Compound	Symmetry	System	Method	Remark	Result	measured
Ga3As2Sb(11-20) slab	P3m1	6.3 Å thin film	DFT (PBE)	-	E_surf 0.51 J m-2	-
Ti2CuAl	Pmmm	-	DFT (PBEsol)	-	cell volume per atom 14.7 Å³ per atom	-
wurtzite CdTe	P63mc	-	DFT (PBEsol)	-	cell volume per atom 33.9 Å³ per atom	CdTe (F-43m): volume 34.01 Å³/atom (diffraction)
B1 lanthanum arsenide	-	arsenic-site tin, doped with 25% tin	DFT (PBEsol)	doubtful	N(E) within ~0.4 eV of EF 0.443 states/eV per atom	-